First-principles data

orthorhombic TbMo2CrFe9 intermetallic (Imm2, #44) by DFT (PBE) → volume 13.3 Å³/atom
rhombohedral Sb2Se3 by PBE+D3(BJ) (remark: without LO-TO splitting) → top optical phonon 207 cm-1; vs lab value: Sb2Se3 (Pnma): highest zone-centre phonon = 213 cm⁻¹ (at 300 K, by Raman spectroscopy, on a single crystal)
rhombohedral Al7P4As3 (R3m, #160), R3m order with 29% unlike pairs by DFT-LDA → calculated band gap 1.22 eV
tetragonal barium nickel phosphide (BaNi2P2) (I4/mmm, #139), -1% biaxial strain in the (001) plane by DFT (PBE) → lattice constant a 3.914 Å, lattice constant c 12.10 Å, density 5.672 g/cm³, mean distance to the nearest neighbour 2.472 Å, shortest distance from Ba to its first shell of neighbours 3.368 Å, longest distance from Ba to its first shell of neighbours 4.133 Å; vs lab value: unstrained BaNi2P2 (I4/mmm): a = 3.947, c = 11.82 Å
RbPbI3 (Pm-3m), at 2 GPa by DFT-LDA → lowest optical phonon at the zone centre (negative if imaginary) -26.08 cm⁻¹
orthorhombic PdAuAg2 intermetallic (Pmm2, #25), -2% biaxial strain in the (001) plane by PET-MAD-S 1.6 (machine-learned potential) → energy relative to the unstrained cell 7.022 meV/atom, mean in-plane stress, positive in tension -3.448 GPa
InAlO3 (R3m), +1.6% uniaxial strain along [0001] by DFT (PBE) → lattice constant a 3.262 Å, lattice constant c 18.44 Å, density 5.563 g/cm³, mean distance to the nearest neighbour 1.965 Å, shortest distance from Al to its first shell of neighbours 1.883 Å, longest distance from Al to its first shell of neighbours 1.936 Å
tetragonal ordered Sr0.5Ca0.5ZrO3 (I-42m, #121) by vdW-DF-C09 → calculated band gap 3.73 eV
tetragonal lanthanum scandium aluminum oxide (La2ScAlO6) (P4/mmm, #123) by HSE03 → calculated band gap 4.12 eV
alpha-GeTe (R3m), +1.5% biaxial strain in the (0001) plane by revPBE → calculated band gap 0.76 eV; vs lab value: unstrained GeTe (R3m): optical gap = 0.5 eV
Zr2WTiSi4 (Pm) by r2SCAN meta-GGA → density of states within about 0.2 eV of the Fermi level 0.474 states/eV per atom
orthorhombic titanium tantalum oxide (TiTaO4) (Pmn21, #31), +1% biaxial strain in the (100) plane by LAK → net moment 0.07 μB/atom